First-principles data

| Formula | Space group | Theory | Remark | Result | measured |
|---|---|---|---|---|---|
| RuAl3 | Cmcm | HSE06 | - | average DOS within approximately ±0.2 eV of the Fermi level 0.280 states/eV per atom | - |
| Hf3TaPd2Si4 | Cm | HSE06 | - | formation energy -0.89 eV per atom | - |
| ordered Mg0.4Cd0.4Hg0.2Se | Imm2 | HISS | - | calculated lowest direct band-gap energy E_dir 2.257 eV | - |
| Cd4HgZnTe6 | P3m1 | RS-DDH | - | calculated E_gap 1.01 eV | - |
| Pd3Si | Pm-3m | OFR2 | - | volume per atom 14.0 Å^3/atom | - |
| YAuCu | I4mm | PET-OMAD-S (machine-learned potential) | without LO-TO splitting | maximum zone-center phonon frequency (no LO-TO splitting) 194 cm^-1 | - |
| NaCl-type mercury monoxide | - | rMS-RPBEl | - | volume per atom 14.9 Å^3/atom | HgO (Imm2): volume = 16.13 Å³/atom (diffraction) |
| MgLaIrGe2 | I-4m2 | HSE06 | - | bulk modulus B0 109 GPa | - |